CsAlBiH (P3m1, #156)
functional: HLE16
remark: doubtful
directionally averaged hole effective mass (harmonic mean): 0.167 m₀

ZnCd₅SeSTe₄ (P3m1, #156), 1 + 1 superlattice
functional: GGA-PBEsol
ΔE_f: -0.42 eV per atom

BaSrOTe (Pma2), 2 + 2 superlattice
functional: HSE
average electron effective mass: 0.37 m₀

CaIrPtSiGe (P2₁/m, #11), 2 + 2 superlattice
functional: SevenNet-0 (machine-learned potential)
ΔE_f: -0.86 eV per atom

Sc₃ZnN (Pm3̄m, #221)
functional: HSE
remark: doubtful: it includes the strain energy of another functional's geometry
ΔE_f: -1.08 eV per atom

Nb₂Ir₃Ru₃ (P6̄m2, #187), 1 + 1 superlattice
functional: HISS+SOC
density of states N(E) averaged over approximately E_F ± 0.4 eV: 0.573 states/eV per atom

ordered Ta₀.₅Nb₀.₅N (Pbcm, #57), 2 + 2 superlattice
functional: HISS
density of states N(E) averaged over approximately E_F ± 0.4 eV: 0.119 states/eV per atom

Ba₄PbP (P4/mmm, #123)
functional: PET-OMat-S (machine-learned potential)
stiffness matrix element C44: 3.85 GPa
max. Γ phonon freq. (computed cell): 155.6 1/cm
Poisson's ratio ν_H in the Hill approximation: 0.342
longitudinal acoustic velocity (polycrystalline average): 2.534 km s⁻¹
polycrystalline transverse sound velocity: 1.242 km s⁻¹
Debye temperature from elastic constants: 117.1 K

Pt₃PdCoNiSi₃Ge₃ (Pm, #6), 1 + 1 superlattice
functional: GGA-PBEsol
ΔE_f: -0.46 eV per atom

Ca4CdSnPb (R-3m), 2 + 2 superlattice
functional: GGA-PBEsol
cell volume per atom: 30.7 Å^3/atom

Ta3Ag (P4/mmm)
functional: GGA-PBEsol
cell volume per atom: 17.5 Å^3/atom

Ag₂ScInS₄ (P222₁, #17), 2 + 2 superlattice
functional: HSE
remark: doubtful
directionally averaged hole effective mass (harmonic mean): 2.038 m₀

Ca3SiO (Pm-3m)
functional: HSE
cell volume per atom: 20.8 Å^3/atom
lab value: Ca3SiO (Pnma): volume 20.98 Å³/atom (diffraction)

ordered NbAl₀.₅Ga₀.₅ (I4̄m2, #119), 1 + 1 superlattice
functional: GAM
remark: doubtful: it includes the strain energy of another functional's geometry
ΔE_f: -0.34 eV per atom

Hf2CoIrNi2Si6 (R3m), 1 + 1 superlattice
functional: DFT-LDA
density of states N(E) averaged over approximately E_F ± 0.4 eV: 0.346 states/eV per atom

δ′-Ti₂N (I4₁/amd, #141)
functional: r²SCAN
cell volume per atom: 12.6 Å^3/atom
lab value: volume 12.58 Å³/atom (diffraction)